Relaxed structures from a DFT study of Co on Si's site in ZrSiO4 (I41/amd)

They can include metastable forms and reference structures, such as a clean host or a free molecule. Learned potentials proposed many of the starting structures, and made any amorphous part.

A periodic cell (CoO64Si15Zr16, charge -1, atomic moments summing to 3.8 μB), relaxed in r2SCAN with forces of up to 0.29 eV/Å left:
96
Lattice="6.6226 -6.6226 5.988 6.6226 6.6226 5.988 -6.6226 -6.6226 5.988" pbc="T T T"
O -1.219 -1.639 2.668
O 1.224 -1.644 2.676
Si -0.001 -1.649 3.737
Zr 3.302 1.652 3.784
O 3.313 -2.877 4.174
O 3.329 -0.445 4.169
O -0.001 -2.879 4.804
O -0.011 -0.45 4.83
Zr 0 -4.967 5.236
Si 3.311 -1.657 5.241
O -4.517 -4.956 5.65
O 4.518 -4.979 5.649
O -2.089 -4.966 5.677
O 2.09 -4.969 5.677
O 2.101 1.656 5.74
O 4.545 1.655 5.685
O 2.089 -1.655 6.306
O 4.525 -1.64 6.31
Si -3.319 -4.967 6.744
Si 3.32 -4.969 6.743
Zr -0.003 -1.655 6.725
Zr 6.62 -1.665 6.697
Zr 6.627 4.975 6.699
Si 3.335 1.656 6.769
O 6.675 -6.27 6.99
O 6.573 -3.665 6.99
O 0 -6.183 7.151
O 0.001 -3.751 7.151
O 6.622 0.437 7.17
O 6.623 2.874 7.171
O -3.322 -6.192 7.806
O 3.328 -6.187 7.812
O -3.328 -3.749 7.812
O 3.322 -3.745 7.806
O 3.341 0.432 7.833
O 3.343 2.881 7.832
Zr -3.319 -8.275 8.23
Zr 3.324 -8.269 8.235
Si 0 -4.967 8.23
Co 6.623 -4.968 8.234
Zr 3.319 -1.662 8.233
Si 6.623 1.655 8.239
O -1.222 -8.248 8.634
O 1.227 -8.245 8.635
O -1.226 -1.689 8.635
O 1.223 -1.686 8.634
O 5.4 -1.667 8.663
O 7.843 -1.673 8.656
O -1.218 -4.968 9.298
O 1.219 -4.967 9.298
O 5.405 1.654 9.315
O 7.84 1.655 9.316
O 7.925 -5.019 9.478
O 5.321 -4.917 9.477
Si 0.002 -8.255 9.698
Si -0.001 -1.68 9.697
Si 6.624 -1.664 9.725
Zr 3.313 1.658 9.742
Zr 9.932 1.652 9.739
Zr 3.323 -4.964 9.774
O 3.313 -9.496 10.158
O 3.302 -7.06 10.161
O 3.295 -2.868 10.156
O 9.943 -2.874 10.16
O 3.311 -0.434 10.162
O 9.932 -0.44 10.158
O 0.001 -9.489 10.727
O -0.001 -0.447 10.728
O 0 -7.045 10.783
O 0 -2.888 10.782
O 6.635 -2.864 10.817
O 6.625 -0.434 10.792
Zr 0.001 -11.59 11.225
Si 3.311 -8.278 11.228
Zr 0 -4.966 11.229
Zr 6.621 -4.969 11.233
Si 3.313 -1.656 11.228
Si 9.935 -1.658 11.228
O 2.078 -4.967 11.673
O 4.522 -4.968 11.729
O 2.093 -8.27 12.295
O 4.528 -8.282 12.298
O 2.098 -1.673 12.297
O 4.535 -1.657 12.293
O 8.718 -1.654 12.299
O 11.152 -1.665 12.295
Zr 6.624 -1.656 12.711
Si 3.288 -4.969 12.758
O 6.622 -6.197 13.164
O 6.625 -3.737 13.164
O 3.278 -6.194 13.819
O 3.282 -3.745 13.822
Zr 3.301 -8.288 14.221
Si 6.623 -4.967 14.222
O 5.393 -4.968 15.281
O 7.853 -4.966 15.281

A periodic cell (CoO64Si15Zr16, charge +1, atomic moments summing to 1.9 μB), relaxed in r2SCAN with forces of up to 0.18 eV/Å left:
96
Lattice="6.6226 -6.6226 5.988 6.6226 6.6226 5.988 -6.6226 -6.6226 5.988" pbc="T T T"
O -1.212 -1.628 2.659
O 1.213 -1.627 2.66
Si 0 -1.643 3.743
Zr 3.377 1.655 3.752
O 3.309 -2.871 4.165
O 3.314 -0.431 4.171
O 0 -2.872 4.805
O 0 -0.429 4.823
Zr 0 -4.967 5.239
Si 3.313 -1.655 5.241
O -4.539 -4.968 5.658
O -2.096 -4.967 5.675
O 2.097 -4.968 5.674
O 4.539 -4.967 5.656
O 2.107 1.656 5.67
O 4.547 1.656 5.67
O 2.095 -1.659 6.314
O 4.539 -1.655 6.309
Si -3.325 -4.968 6.737
Si 3.325 -4.967 6.736
Zr 0 -1.661 6.734
Zr 6.624 -1.591 6.727
Si 3.324 1.655 6.743
Zr 6.624 4.901 6.729
O 6.622 -6.173 7.05
O 6.624 -3.761 7.051
O 0.001 -6.187 7.153
O 0.001 -3.747 7.153
O 6.623 0.447 7.168
O 6.623 2.864 7.169
O -3.338 -6.181 7.821
O 3.339 -6.18 7.82
O -3.34 -3.755 7.821
O 3.339 -3.756 7.821
O 3.326 0.434 7.812
O 3.326 2.875 7.812
Zr -3.309 -8.283 8.231
Zr 3.31 -8.282 8.236
Si 0 -4.967 8.216
Co 6.623 -4.967 8.234
Zr 3.308 -1.653 8.233
Si 6.623 1.655 8.253
O 5.411 -1.683 8.647
O 7.836 -1.683 8.647
O -1.22 -8.264 8.657
O 1.221 -8.263 8.656
O -1.221 -1.671 8.656
O 1.221 -1.671 8.656
O -1.209 -4.968 9.299
O 1.21 -4.968 9.299
O 5.402 1.654 9.315
O 7.844 1.654 9.315
O 5.418 -4.97 9.417
O 7.829 -4.972 9.418
Si 0.001 -8.265 9.725
Zr 3.247 -4.967 9.741
Si 0 -1.669 9.725
Si 6.623 -1.67 9.732
Zr 3.317 1.656 9.735
Zr 9.928 1.655 9.732
O 3.313 -9.495 10.154
O 3.31 -7.052 10.159
O 3.311 -2.882 10.158
O 9.935 -2.882 10.158
O 3.315 -0.44 10.153
O 9.932 -0.44 10.154
O 0 -9.484 10.796
O 0 -7.042 10.798
O 0 -2.891 10.798
O 6.624 -2.885 10.81
O 0 -0.452 10.797
O 6.623 -0.441 10.794
Zr 0.001 -11.59 11.153
Si 3.31 -8.277 11.228
Zr 0 -4.966 11.227
Si 3.311 -1.658 11.228
Si 9.936 -1.658 11.228
Zr 6.622 -4.969 11.305
O 2.076 -4.967 11.658
O 4.517 -4.967 11.659
O 2.085 -8.278 12.297
O 4.528 -8.282 12.302
O 2.085 -1.657 12.296
O 4.529 -1.654 12.302
O 8.718 -1.654 12.303
O 11.16 -1.658 12.297
Si 3.299 -4.967 12.731
Zr 6.622 -1.65 12.721
O 6.623 -6.191 13.161
O 6.624 -3.743 13.161
O 3.297 -6.188 13.799
O 3.297 -3.747 13.8
Zr 3.316 -8.274 14.22
Si 6.623 -4.967 14.222
O 5.4 -4.967 15.283
O 7.846 -4.967 15.283

A periodic cell (CoO64Si15Zr16, charge +1, atomic moments summing to 3.8 μB), relaxed in r2SCAN with forces of up to 0.32 eV/Å left:
96
Lattice="6.6226 -6.6226 5.988 6.6226 6.6226 5.988 -6.6226 -6.6226 5.988" pbc="T T T"
O -1.203 -1.619 2.647
O 1.223 -1.653 2.673
Si 0 -1.644 3.742
Zr 3.377 1.643 3.756
O 3.32 -2.883 4.175
O 3.326 -0.441 4.166
O -0.007 -2.868 4.809
O -0.036 -0.422 4.813
Zr 0 -4.967 5.238
Si 3.31 -1.658 5.241
O -2.099 -4.96 5.671
O 2.1 -4.975 5.67
O 4.546 -5.004 5.665
O -4.546 -4.932 5.667
O 2.102 1.66 5.673
O 4.545 1.653 5.671
O 2.083 -1.649 6.305
O 4.529 -1.642 6.314
Si -3.323 -4.968 6.738
Si 3.324 -4.968 6.738
Zr -0.008 -1.661 6.735
Zr 6.611 -1.592 6.723
Si 3.321 1.658 6.744
Zr 6.636 4.902 6.724
O 6.794 -6.203 7.069
O 6.451 -3.732 7.07
O 0.003 -6.186 7.154
O -0.001 -3.748 7.154
O 6.62 0.447 7.164
O 6.627 2.863 7.165
O -3.313 -6.19 7.808
O 3.348 -6.171 7.832
O -3.348 -3.764 7.833
O 3.314 -3.746 7.808
O 3.318 0.44 7.815
O 3.329 2.88 7.811
Zr -3.305 -8.287 8.23
Zr 3.316 -8.277 8.236
Si 0.001 -4.967 8.219
Co 6.624 -4.967 8.234
Zr 3.305 -1.65 8.233
Si 6.623 1.655 8.25
O 7.826 -1.693 8.635
O -1.215 -8.272 8.653
O 1.226 -8.26 8.657
O -1.226 -1.674 8.657
O 1.216 -1.662 8.652
O 5.401 -1.658 8.66
O -1.209 -4.971 9.303
O 1.21 -4.964 9.303
O 5.403 1.657 9.313
O 7.842 1.653 9.314
O 7.859 -5.14 9.399
O 5.388 -4.796 9.398
Si 0.004 -8.269 9.724
Zr 3.248 -4.955 9.746
Si -0.003 -1.666 9.723
Si 6.623 -1.668 9.73
Zr 9.927 1.648 9.731
Zr 3.317 1.663 9.734
O 3.319 -9.488 10.148
O 9.926 -0.447 10.148
O 3.317 -7.046 10.163
O 3.298 -2.871 10.153
O 9.929 -2.888 10.162
O 3.304 -0.429 10.163
O 0.005 -9.489 10.794
O -0.002 -7.045 10.797
O 0.003 -2.888 10.797
O 6.66 -2.892 10.801
O -0.006 -0.447 10.795
O 6.631 -0.444 10.798
Zr 0.001 -11.59 11.154
Si 3.307 -8.274 11.228
Zr 0 -4.966 11.227
Si 3.314 -1.654 11.228
Si 9.938 -1.66 11.228
Zr 6.621 -4.969 11.304
O 2.079 -4.964 11.659
O 4.521 -4.972 11.661
O 2.079 -8.285 12.293
O 4.521 -8.287 12.308
O 2.095 -1.67 12.301
O 4.54 -1.664 12.292
O 11.167 -1.651 12.293
O 8.726 -1.648 12.309
Si 3.302 -4.971 12.732
Zr 6.629 -1.65 12.722
O 6.62 -6.19 13.158
O 6.627 -3.744 13.158
O 3.293 -6.194 13.798
O 3.305 -3.753 13.804
Zr 3.309 -8.281 14.22
Si 6.623 -4.967 14.222
O 5.4 -4.97 15.286
O 7.845 -4.964 15.286

A periodic cell (CoO64Si15Zr16, charge +3), relaxed in r2SCAN with forces of up to 0.39 eV/Å left:
96
Lattice="6.6226 -6.6226 5.988 6.6226 6.6226 5.988 -6.6226 -6.6226 5.988" pbc="T T T"
O 1.199 -1.586 2.62
O -1.217 -1.748 2.664
Si 0.011 -1.658 3.74
Zr 3.485 1.654 3.793
O 3.303 -2.892 4.145
O 3.315 -0.445 4.182
O 0.024 -2.882 4.802
O 0.013 -0.42 4.795
Zr 0.008 -4.966 5.234
Si 3.303 -1.678 5.233
O -2.418 -4.969 5.594
O 2.073 -4.965 5.648
O 4.519 -5.002 5.636
O 2.15 1.65 5.652
O 4.613 1.656 5.671
O 2.091 -1.683 6.319
O 4.542 -1.674 6.284
O -5.043 -5.134 6.471
Si 3.29 -4.968 6.718
Zr 6.62 -1.558 6.689
Si 3.373 1.651 6.707
Zr 6.632 4.808 6.74
Zr 0.003 -1.648 6.753
Si -3.397 -5.009 6.864
O 6.314 -3.679 7.001
O -0.044 -6.162 7.11
O -0.03 -3.742 7.129
O 6.666 0.45 7.139
O 6.667 2.841 7.144
O 3.313 -6.181 7.8
O 3.322 -3.76 7.801
O 3.36 0.435 7.776
O 3.362 2.872 7.771
O -3.158 -6.212 7.898
O -3.279 -3.751 7.865
Co 7.113 -4.795 7.969
Zr -3.283 -8.3 8.224
Zr 3.293 -8.279 8.216
O 5.974 -6.035 8.204
Si 0.014 -4.956 8.194
Zr 3.306 -1.663 8.222
Si 6.662 1.633 8.233
O -1.207 -8.269 8.622
O 1.226 -8.201 8.609
O 7.828 -1.743 8.61
O 5.397 -1.603 8.628
O -1.205 -1.582 8.686
O 1.22 -1.605 8.687
O 5.506 -5.141 9.17
O 1.243 -4.972 9.258
O -1.141 -4.937 9.32
O 5.442 1.649 9.303
O 7.862 1.648 9.303
O 8.002 -4.948 9.389
Zr 3.392 1.649 9.602
Si 0.014 -8.22 9.678
Zr 3.239 -4.968 9.701
Si 6.614 -1.677 9.698
Zr 9.914 1.647 9.667
Si 0.008 -1.581 9.772
O 3.244 -9.527 10.132
O 3.352 -7.069 10.135
O 3.33 -2.873 10.131
O 3.259 -0.412 10.144
O 9.921 -0.426 10.13
O 9.992 -2.869 10.166
O 0.037 -9.459 10.725
O 6.585 -2.936 10.732
O 0.009 -7.023 10.772
O 0.024 -2.848 10.807
O 6.643 -0.455 10.776
O -0.007 -0.388 10.926
Zr -0.133 -11.476 11.07
Si 3.318 -8.302 11.208
Zr 0.06 -4.957 11.193
Si 3.31 -1.645 11.208
Si 9.955 -1.638 11.218
Zr 6.704 -4.98 11.294
O 2.132 -4.966 11.611
O 4.585 -4.959 11.568
O 2.091 -8.311 12.28
O 4.542 -8.305 12.285
O 4.54 -1.656 12.268
O 8.726 -1.66 12.278
O 2.093 -1.632 12.298
O 11.178 -1.605 12.304
Si 3.374 -4.968 12.67
Zr 6.623 -1.646 12.685
O 6.717 -3.734 13.145
O 6.697 -6.17 13.151
O 3.34 -6.187 13.746
O 3.337 -3.756 13.751
Zr 3.334 -8.27 14.215
Si 6.693 -4.95 14.213
O 5.421 -4.941 15.23
O 7.874 -4.963 15.359

A periodic cell (CoO64Si15Zr16, charge +3, atomic moments summing to 1.8 μB), relaxed in r2SCAN with forces of up to 0.19 eV/Å left:
96
Lattice="6.6226 -6.6226 5.988 6.6226 6.6226 5.988 -6.6226 -6.6226 5.988" pbc="T T T"
O -1.214 -1.636 2.663
O 1.214 -1.634 2.663
Si 0 -1.643 3.747
Zr 3.417 1.655 3.739
O 3.313 -2.874 4.167
O 3.314 -0.43 4.169
O 0.001 -2.867 4.813
O -0.001 -0.41 4.808
Zr 0 -4.968 5.239
Si 3.314 -1.654 5.241
O 2.101 1.656 5.64
O -4.558 -4.968 5.674
O -2.101 -4.966 5.667
O 2.102 -4.967 5.666
O 4.559 -4.966 5.672
O 4.545 1.656 5.667
O 2.091 -1.655 6.312
O 4.54 -1.655 6.311
Si -3.324 -4.968 6.733
Si 3.325 -4.967 6.733
Zr 0 -1.662 6.737
Zr 6.623 -1.552 6.741
Si 3.316 1.655 6.73
Zr 6.623 4.862 6.742
O 6.619 -6.194 7.119
O 6.624 -3.739 7.122
O 0.001 -6.19 7.155
O 0.001 -3.744 7.155
O 6.623 0.454 7.165
O 6.623 2.857 7.167
O -3.329 -6.182 7.816
O 3.331 -6.181 7.816
O -3.332 -3.754 7.818
O 3.331 -3.755 7.817
O 3.312 0.435 7.801
O 3.312 2.875 7.801
Zr -3.307 -8.283 8.231
Zr 3.308 -8.283 8.235
Si 0 -4.967 8.211
Co 6.623 -4.968 8.234
Zr 3.308 -1.652 8.233
Si 6.623 1.655 8.257
O -1.22 -8.278 8.667
O 1.22 -8.278 8.667
O -1.22 -1.656 8.667
O 1.22 -1.656 8.667
O 5.409 -1.675 8.651
O 7.837 -1.674 8.651
O -1.201 -4.968 9.302
O 1.202 -4.968 9.302
O 5.395 -4.971 9.347
O 7.852 -4.977 9.347
O 5.4 1.654 9.313
O 7.846 1.654 9.313
Si 0 -8.274 9.738
Zr 3.208 -4.967 9.727
Si 0 -1.66 9.738
Si 6.623 -1.669 9.735
Zr 3.318 1.655 9.731
Zr 9.927 1.655 9.73
O 3.31 -9.498 10.156
O 3.31 -7.051 10.157
O 3.31 -2.882 10.156
O 9.935 -2.883 10.156
O 3.311 -0.437 10.155
O 9.936 -0.437 10.156
O 0 -9.489 10.827
O 0 -7.044 10.801
O 0 -2.889 10.801
O 6.624 -2.905 10.793
O 0 -0.445 10.828
O 6.623 -0.447 10.802
Zr 0.001 -11.589 11.136
Si 3.309 -8.277 11.228
Zr 0 -4.966 11.227
Si 3.31 -1.658 11.228
Si 9.936 -1.658 11.228
Zr 6.623 -4.969 11.321
O 4.523 -4.966 11.628
O 2.077 -4.967 11.655
O 2.084 -8.278 12.299
O 4.531 -8.279 12.3
O 2.084 -1.657 12.298
O 4.532 -1.658 12.3
O 8.715 -1.658 12.301
O 11.161 -1.658 12.299
Si 3.308 -4.967 12.718
Zr 6.622 -1.649 12.725
O 6.623 -6.187 13.156
O 6.624 -3.747 13.156
O 3.312 -6.187 13.788
O 3.311 -3.748 13.789
Zr 3.316 -8.274 14.221
Si 6.623 -4.967 14.222
O 5.403 -4.967 15.288
O 7.843 -4.967 15.288

A periodic cell (CoO64Si15Zr16, charge -3, atomic moments summing to 2 μB), relaxed in r2SCAN with forces of up to 0.20 eV/Å left:
96
Lattice="6.6226 -6.6226 5.988 6.6226 6.6226 5.988 -6.6226 -6.6226 5.988" pbc="T T T"
O -1.225 -1.643 2.679
O 1.232 -1.637 2.694
Si -0.003 -1.651 3.736
Zr 3.282 1.642 3.818
O 3.312 -2.888 4.182
O 3.356 -0.465 4.166
O -0.004 -2.895 4.793
O -0.033 -0.49 4.862
Zr -0.004 -4.972 5.238
Si 3.306 -1.662 5.241
O 4.479 -5.001 5.617
O -4.518 -4.953 5.66
O -2.092 -4.964 5.686
O 2.073 -4.972 5.687
O 4.561 1.656 5.708
O 2.108 1.685 5.811
O 2.078 -1.656 6.297
O 4.504 -1.613 6.314
Si 3.317 -4.971 6.744
Zr -0.006 -1.655 6.725
Zr 6.61 -1.688 6.661
Zr 6.622 5.064 6.698
Si -3.325 -4.972 6.754
Si 3.358 1.663 6.795
O 6.444 -3.604 6.884
O 6.614 -6.267 6.959
O -0.001 -6.186 7.145
O -0.001 -3.756 7.149
O 6.618 0.449 7.171
O 6.626 2.89 7.179
O -3.303 -6.205 7.797
O 3.325 -6.193 7.801
O -3.342 -3.751 7.815
O 3.33 -3.737 7.787
O 3.357 0.434 7.854
O 3.376 2.886 7.858
Zr -3.325 -8.267 8.235
Zr 3.331 -8.261 8.236
Si 0.012 -4.972 8.236
Co 6.771 -4.82 8.234
Zr 3.325 -1.669 8.229
Si 6.618 1.667 8.233
O -1.22 -8.232 8.614
O 1.232 -8.213 8.609
O -1.231 -1.704 8.628
O 1.224 -1.699 8.624
O 7.84 -1.686 8.653
O 5.387 -1.648 8.671
O -1.207 -4.972 9.296
O 1.236 -4.964 9.288
O 5.403 1.652 9.322
O 7.835 1.653 9.319
O 5.323 -4.978 9.507
O 7.987 -5.148 9.584
Si 0.009 -8.231 9.673
Si -0.001 -1.689 9.688
Si 6.619 -1.67 9.714
Zr 9.933 1.65 9.742
Zr 3.411 -4.97 9.774
Zr 3.296 1.657 9.756
O 3.31 -9.502 10.166
O 3.299 -7.076 10.163
O 3.297 -2.859 10.151
O 9.941 -2.867 10.158
O 3.302 -0.431 10.171
O 9.919 -0.444 10.154
O 0.031 -9.482 10.656
O -0.004 -0.442 10.685
O 0.001 -7.029 10.76
O 0.002 -2.889 10.772
O 6.639 -2.864 10.808
O 6.628 -0.437 10.783
Si 3.31 -8.285 11.23
Zr 0.015 -4.951 11.227
Zr 6.626 -4.998 11.171
Si 3.311 -1.657 11.228
Si 9.929 -1.658 11.226
Zr -0.028 -11.585 11.286
O 2.078 -4.965 11.684
O 4.526 -4.971 11.771
O 2.099 -8.272 12.297
O 4.525 -8.295 12.302
O 2.107 -1.671 12.302
O 4.538 -1.666 12.284
O 8.712 -1.657 12.291
O 11.137 -1.669 12.294
Zr 6.624 -1.672 12.699
Si 3.279 -4.969 12.768
O 6.622 -6.208 13.176
O 6.623 -3.728 13.173
O 3.262 -6.198 13.827
O 3.268 -3.744 13.832
Zr 3.292 -8.298 14.22
Si 6.624 -4.967 14.222
O 5.382 -4.968 15.269
O 7.861 -4.968 15.271

A periodic cell (CoO64Si15Zr16, charge -2, atomic moments summing to 2.9 μB), relaxed in r2SCAN with forces of up to 0.18 eV/Å left:
96
Lattice="6.6226 -6.6226 5.988 6.6226 6.6226 5.988 -6.6226 -6.6226 5.988" pbc="T T T"
O -1.223 -1.631 2.673
O 1.226 -1.632 2.675
Si 0.001 -1.646 3.732
Zr 3.272 1.655 3.802
O 3.311 -2.878 4.175
O 3.329 -0.446 4.171
O -0.001 -2.882 4.793
O -0.002 -0.461 4.839
Zr 0 -4.967 5.241
Si 3.311 -1.657 5.239
O -4.506 -4.965 5.64
O 4.507 -4.97 5.642
O -2.086 -4.967 5.685
O 2.086 -4.969 5.685
O 4.55 1.655 5.695
O 2.105 1.655 5.785
O 2.091 -1.657 6.304
O 4.521 -1.639 6.31
Si -3.321 -4.968 6.747
Si 3.321 -4.968 6.748
Zr 0.001 -1.66 6.719
Zr 6.623 -1.695 6.677
Zr 6.623 5.006 6.677
Si 3.35 1.655 6.785
O 6.628 -6.282 6.925
O 6.621 -3.652 6.926
O 0 -6.182 7.147
O 0.001 -3.752 7.148
O 6.623 0.434 7.173
O 6.623 2.877 7.174
O -3.335 -6.194 7.803
O 3.335 -6.191 7.807
O -3.336 -3.744 7.807
O 3.334 -3.742 7.804
O 3.358 0.428 7.846
O 3.359 2.882 7.846
Zr -3.323 -8.266 8.237
Zr 3.324 -8.265 8.233
Si 0 -4.968 8.234
Co 6.623 -4.967 8.234
Zr 3.325 -1.669 8.234
Si 6.623 1.655 8.233
O -1.226 -8.232 8.621
O 1.228 -8.231 8.623
O -1.227 -1.704 8.622
O 1.227 -1.702 8.622
O 5.397 -1.679 8.663
O 7.847 -1.68 8.661
O -1.22 -4.967 9.294
O 1.22 -4.968 9.294
O 5.409 1.654 9.32
O 7.837 1.656 9.32
O 5.308 -4.965 9.542
O 7.938 -4.972 9.542
Si 0 -8.24 9.682
Si 0 -1.695 9.683
Si 6.623 -1.666 9.72
Zr 3.315 1.656 9.748
Zr 9.931 1.655 9.749
Zr 3.35 -4.968 9.79
O 3.315 -9.498 10.161
O 3.298 -7.068 10.16
O 3.294 -2.866 10.158
O 9.95 -2.866 10.159
O 3.312 -0.435 10.163
O 9.932 -0.437 10.161
O 0 -9.486 10.682
O 0.001 -0.449 10.683
O -0.001 -7.041 10.773
O 0.001 -2.895 10.773
O 6.625 -2.851 10.827
O 6.624 -0.431 10.783
Zr 0 -11.589 11.232
Si 3.313 -8.28 11.228
Zr 0 -4.969 11.229
Zr 6.623 -4.967 11.223
Si 3.312 -1.656 11.227
Si 9.934 -1.655 11.228
O 2.073 -4.967 11.683
O 4.519 -4.967 11.773
O 2.102 -8.264 12.296
O 4.531 -8.281 12.295
O 2.103 -1.674 12.298
O 4.532 -1.656 12.293
O 8.715 -1.654 12.294
O 11.145 -1.671 12.296
Zr 6.624 -1.653 12.709
Si 3.272 -4.968 12.773
O 6.623 -6.205 13.173
O 6.624 -3.73 13.173
O 3.263 -6.195 13.833
O 3.265 -3.742 13.834
Zr 3.297 -8.293 14.222
Si 6.623 -4.967 14.222
O 5.385 -4.968 15.271
O 7.861 -4.967 15.271

A periodic cell (CoO64Si15Zr16, atomic moments summing to 1 μB), relaxed in r2SCAN with forces of up to 0.13 eV/Å left:
96
Lattice="6.6226 -6.6226 5.988 6.6226 6.6226 5.988 -6.6226 -6.6226 5.988" pbc="T T T"
O -1.214 -1.631 2.662
O 1.215 -1.63 2.663
Si 0 -1.648 3.742
Zr 3.328 1.652 3.758
O 3.306 -2.874 4.163
O 3.318 -0.438 4.169
O 0 -2.882 4.8
O -0.001 -0.452 4.838
Zr 0 -4.972 5.235
Si 3.314 -1.658 5.239
O -4.52 -4.971 5.64
O 4.52 -4.971 5.638
O -2.089 -4.971 5.677
O 2.09 -4.971 5.676
O 2.107 1.652 5.694
O 4.545 1.652 5.67
O 2.096 -1.665 6.312
O 4.536 -1.656 6.307
Si -3.323 -4.971 6.735
Si 3.324 -4.971 6.734
Zr 0 -1.662 6.729
Zr 6.623 -1.644 6.718
Si 3.33 1.651 6.749
Zr 6.624 4.948 6.72
O 6.623 -6.186 7.007
O 6.623 -3.755 7.009
O 0.001 -6.189 7.153
O 0.001 -3.752 7.152
O 6.623 0.434 7.166
O 6.623 2.87 7.168
O -3.338 -6.186 7.814
O 3.34 -6.185 7.814
O -3.34 -3.758 7.816
O 3.34 -3.758 7.815
O 3.333 0.429 7.816
O 3.334 2.874 7.816
Zr -3.314 -8.282 8.229
Zr 3.316 -8.281 8.234
Si 0.001 -4.971 8.224
Co 6.624 -4.971 8.232
Zr 3.314 -1.662 8.23
Si 6.624 1.652 8.241
O -1.222 -8.261 8.647
O 1.223 -8.26 8.647
O -1.223 -1.683 8.647
O 1.224 -1.682 8.647
O 5.41 -1.687 8.649
O 7.837 -1.688 8.649
O -1.218 -4.971 9.297
O 1.22 -4.971 9.297
O 5.403 1.651 9.31
O 7.843 1.651 9.311
O 5.408 -4.972 9.455
O 7.84 -4.976 9.456
Si 0.001 -8.263 9.714
Zr 3.297 -4.971 9.746
Si 0 -1.679 9.713
Si 6.623 -1.672 9.73
Zr 3.315 1.653 9.735
Zr 9.93 1.652 9.733
O 3.318 -9.497 10.151
O 3.307 -7.059 10.158
O 3.308 -2.881 10.156
O 9.937 -2.882 10.156
O 3.318 -0.445 10.151
O 9.929 -0.445 10.151
O 0 -9.487 10.769
O 0 -7.048 10.793
O 0 -2.892 10.793
O 6.624 -2.869 10.824
O 0 -0.455 10.768
O 6.624 -0.438 10.788
Zr 0 -11.593 11.181
Si 3.31 -8.281 11.226
Zr 0.001 -4.968 11.226
Si 3.311 -1.661 11.226
Si 9.935 -1.661 11.226
Zr 6.623 -4.972 11.271
O 2.079 -4.97 11.658
O 4.517 -4.97 11.683
O 2.088 -8.279 12.294
O 4.527 -8.289 12.3
O 2.089 -1.664 12.294
O 4.528 -1.654 12.3
O 8.72 -1.653 12.302
O 11.157 -1.664 12.294
Si 3.293 -4.971 12.737
Zr 6.622 -1.656 12.716
O 6.624 -6.199 13.162
O 6.624 -3.743 13.162
O 3.29 -6.194 13.804
O 3.29 -3.749 13.805
Zr 3.31 -8.283 14.218
Si 6.623 -4.971 14.219
O 5.396 -4.971 15.277
O 7.85 -4.971 15.277

A periodic cell (CoO64Si15Zr16, atomic moments summing to 2.8 μB), relaxed in r2SCAN with forces of up to 0.12 eV/Å left:
96
Lattice="6.6226 -6.6226 5.988 6.6226 6.6226 5.988 -6.6226 -6.6226 5.988" pbc="T T T"
O -1.203 -1.613 2.649
O 1.229 -1.653 2.682
Si 0 -1.646 3.743
Zr 3.331 1.638 3.757
O 3.319 -2.884 4.177
O 3.334 -0.447 4.164
O -0.007 -2.878 4.804
O -0.052 -0.447 4.837
Zr 0 -4.967 5.238
Si 3.309 -1.659 5.241
O 4.521 -5.02 5.642
O -4.521 -4.915 5.644
O -2.09 -4.96 5.677
O 2.09 -4.975 5.676
O 2.103 1.665 5.694
O 4.542 1.652 5.672
O 2.082 -1.649 6.302
O 4.523 -1.635 6.316
Si -3.322 -4.968 6.737
Si 3.323 -4.967 6.736
Zr -0.01 -1.659 6.732
Zr 6.606 -1.638 6.722
Zr 6.641 4.948 6.724
Si 3.327 1.66 6.751
O 6.833 -6.205 7.028
O 6.413 -3.73 7.028
O 0.004 -6.186 7.155
O -0.002 -3.748 7.155
O 6.618 0.439 7.167
O 6.628 2.871 7.167
O -3.314 -6.196 7.798
O 3.355 -6.171 7.83
O -3.355 -3.764 7.831
O 3.315 -3.74 7.798
O 3.321 0.44 7.821
O 3.337 2.885 7.815
Zr -3.307 -8.285 8.231
Zr 3.322 -8.27 8.235
Si 0.001 -4.967 8.226
Co 6.624 -4.967 8.234
Zr 3.307 -1.652 8.233
Si 6.623 1.655 8.243
O -1.215 -8.269 8.647
O 1.216 -1.665 8.647
O 7.826 -1.7 8.638
O 1.231 -8.252 8.652
O -1.23 -1.682 8.653
O 5.395 -1.659 8.67
O -1.217 -4.973 9.301
O 1.218 -4.963 9.3
O 5.403 1.658 9.312
O 7.842 1.652 9.313
O 7.861 -5.178 9.44
O 5.386 -4.757 9.44
Si 0.006 -8.263 9.717
Zr 3.295 -4.95 9.747
Si -0.005 -1.672 9.716
Si 6.623 -1.667 9.731
Zr 9.929 1.645 9.734
Zr 3.316 1.665 9.736
O 3.326 -9.483 10.144
O 9.919 -0.453 10.144
O 3.319 -7.046 10.165
O 3.29 -2.866 10.151
O 9.927 -2.888 10.164
O 3.304 -0.427 10.166
O 0.01 -9.487 10.773
O -0.003 -7.048 10.796
O 0.003 -2.886 10.796
O 6.677 -2.866 10.824
O -0.01 -0.449 10.774
O 6.631 -0.435 10.792
Zr 0.001 -11.59 11.198
Si 3.307 -8.274 11.228
Zr 0 -4.966 11.227
Si 3.314 -1.654 11.228
Si 9.939 -1.661 11.228
Zr 6.621 -4.969 11.259
O 2.081 -4.964 11.66
O 4.52 -4.977 11.682
O 2.079 -8.286 12.291
O 4.515 -8.294 12.311
O 2.101 -1.678 12.303
O 4.542 -1.663 12.289
O 8.731 -1.642 12.312
O 11.167 -1.649 12.291
Si 3.296 -4.972 12.739
Zr 6.632 -1.651 12.72
O 6.619 -6.192 13.16
O 6.628 -3.742 13.161
O 3.285 -6.198 13.803
O 3.302 -3.753 13.809
Zr 3.304 -8.287 14.22
Si 6.623 -4.967 14.222
O 5.398 -4.972 15.284
O 7.847 -4.963 15.284
